DFT results

When ordered Sn0.125Si0.875 (space group Pmm2) is calculated with revTPSS (remark: doubtful: it includes the strain energy of another functional's geometry), the formation energy is 0.07 eV/atom. We ran PET-OMat-S (machine-learned potential) on rhombohedral GeTe ((0001)-plane biaxial strain: -2%) and found that its lowest optical phonon at the zone centre (negative if imaginary) is 113.5 cm⁻¹. We ran DFT (LDA) on cadmium aluminum tin oxide (CdAl2SnO6) (space group P-6m2) and found that its volume is 11.9 Å³/atom. When PbSiC2 (space group P3m1) is calculated with DFT (LDA), the calculated smallest direct gap is 2.153 eV. We ran SevenNet-0 (machine-learned potential) on ordered Ta0.5Nb0.5O2 (space group Pmmm) and found that its volume is 12.1 Å³/atom. When europium platinum selenide (EuPt2Se3) (space group P41212) is calculated with PBE+U, the largest spin moment on one atom is 6.750 μB. We ran DFT (r2SCAN) on potassium aluminum ruthenium oxide (KAlRu2O6) (space group Imm2) and found that its lattice constant a is 5.801 Å, its lattice constant b is 7.207 Å, its lattice constant c is 5.165 Å, its density is 5.602 g/cm³, its mean distance to the nearest neighbour is 1.912 Å and its shortest distance from K to its first shell of neighbours is 2.299 Å. When ReSSe (space group P-6m2) is calculated with optB88-vdW, the bulk modulus is 39 GPa. We ran PET-OMat-S (machine-learned potential) on AuCuSn2 intermetallic (space group P3m1) and found that its lowest optical phonon at the zone centre (negative if imaginary) is 31.83 cm⁻¹. We ran DFT-PBE on Si5C3Ge2 (space group P3m1) and found that its formation energy is 0.14 eV/atom. We ran PET-OMat-S (machine-learned potential) on Ti2RhAl (space group P4/mmm) and found that its lowest optical phonon at the zone centre (negative if imaginary) is 151.7 cm⁻¹. We ran DFT-PBEsol on aluminum tantalum oxide (AlTaO4) (space group Cmc21) (at 5 GPa) and found that its volume is 11.5 Å³/atom. Experimentally, AlTaO4 (C2/m) at ambient pressure has a volume of 11.73 Å³/atom (diffraction).